Computed values

[r2SCAN+rVV10] potassium hexafluorogallate (space group Fm-3m): mean atomic volume = 16.1 Å³ per atom [observed: volume = 16.26 Å³/atom (diffraction)]